crystal  space group  system  theory  remark  result  experiment
In3GaPAs3  R3m  +3% uniaxial strain along [11-20], other dimensions held  PW91  -  energy relative to the unstrained cell 6.722 meV/atom; uniaxial stress, positive in tension 2.500 GPa  -
Ca$_4$RbAsO$_3$  No. 187  lattice fixed to that of KCa$_4$AsO$_3$  DFT-r2SCAN  -  mean electron mass 0.43 electron masses  -
cubic ZrN  -  -  DFT (LDA)  -  bulk modulus 284 GPa  bulk modulus 216 GPa (single crystal, from measured single-crystal elastic constants)
trigonal Se  P3221  -2.25% uniaxial strain along [11-20]  PBE+D3(BJ)  -  lowest optical phonon at the zone centre (negative if imaginary) 127.4 cm⁻¹  -
TiWO5  Amm2  -1.5% biaxial strain in the (100) plane  PET-OMat-S (machine-learned potential)  -  volume 13.1 Å³ per atom  -
Li2BaSrBr6  P4/mmm  -  PET-MAD-S 1.6 (machine-learned potential)  -  shear modulus (Hill average) 18.54 GPa; Young's modulus (Hill average) 46.60 GPa; elastic constant C11 56.18 GPa; elastic constant C12 21.09 GPa; elastic constant C13 18.99 GPa; elastic constant C33 56.64 GPa  -
Pb2WTeO8  I-4  -  DFT-PBEsol  -  energy of formation -1.50 eV per atom  -
MnBaO$_3$  No. 186  -  SCAN  -  net moment 0.60 μB per atom  -
GaB3N2As2  Pmm2  -  r2SCAN+rVV10  -  hole mass (harmonic mean over directions) 0.329 m_e  -
Zr$_2$MgN$_3$Cl  No. 123  -  DFT-PBEsol  -  volume 13.5 Å³ per atom  -
Ni$_2$RuSi$_6$  No. 164  -  MACE-MPA-0 (machine-learned potential)  without LO-TO splitting  top optical phonon 327 cm⁻¹  -
CuAlSn2P4  I-4  -  PET-MAD-S 1.6 (machine-learned potential)  -  shear modulus (Hill average) 35.76 GPa; Young's modulus (Hill average) 91.83 GPa; elastic constant C11 99.44 GPa; elastic constant C12 55.31 GPa; elastic constant C13 56.50 GPa; elastic constant C33 102.9 GPa  -
Ta$_2$O$_5$  No. 59  -1.5% uniaxial deformation along [010]  RPBE  -  calculated band gap 2.47 eV  unstrained Ta2O5 (phase not stated): band gap 4.2 eV (300 K)
MoWSTe$_3$  No. 156  +2% uniaxial deformation along [11-20]  HSEsol  -  calculated smallest direct gap 1.129 eV  -
Sn$_2$LaKO$_6$  No. 121  (001) in-plane biaxial strain of -2.25%  DFT-r2SCAN  -  calculated band gap 2.69 eV  -
TiScC$_2$  No. 166  -2% uniaxial deformation along [0001]  DFT-PBE  -  calculated band gap 0.00 eV  -